Computed values

DFT-r2SCAN predicts that CsCO2N5 in No. 15 has a volume of 15.7 Å³/atom. Experiment gives it a volume of 15.26 Å³/atom (100 K, diffraction).
r2SCAN+rVV10, against HSE06's band edges gives an Ag atom occupying a Pb lattice site in β-PbO in No. 57 a depth of the donor charge transition level from the CBM of 2.12 eV, an acceptor level position above Ev of 0.99 eV and an energy separation between the deepest defect level and the nearest band edge of 0.99 eV.
HSE06+MBD-FI (on r2SCAN+D4's structures) gives Hg2SiO4 in No. 70 (scheme: MBD-FI, parts: layers) an interlayer binding energy (HSE06+MBD-FI) of 39.0 meV/Å^2.
r2SCAN+rVV10 gives In2Li2SiS6 in No. 9 a formation energy per atom of -1.04 eV/atom.
DFT-r2SCAN gives the (100) surface plane of FeSe2 in No. 205 (no spin) an ionisation energy of 5.13 eV.
DFT-HSE06 predicts that Na2LiAlH6 in Fm-3m has a calculated E_gap of 3.77 eV.
DFT-r2SCAN predicts that NbHfGe in No. 139 has a shear elastic modulus of 69 GPa and an elastic modulus (E) of 180 GPa.
r2SCAN+rVV10 predicts that the (20-1) surface plane of SbTe2Se6 in No. 12 has a surface energy σ of 0.17 J m⁻².
r2SCAN+U gives V16NiZn15O48 in No. 1 a shear elastic modulus of 54 GPa and an elastic modulus (E) of 144 GPa.
DFT-r2SCAN gives the (001) surface plane of scheelite-type MoCaO4 in No. 88 a surface energy σ of 0.56 J m⁻².
DFT-r2SCAN gives the (11-23) surface plane of Mo2NbTi2 in No. 166 an E_vac − EF of 3.65 eV.
DFT-r2SCAN gives TaW3 in Fm-3m a shear elastic modulus of 128 GPa and an elastic modulus (E) of 335 GPa.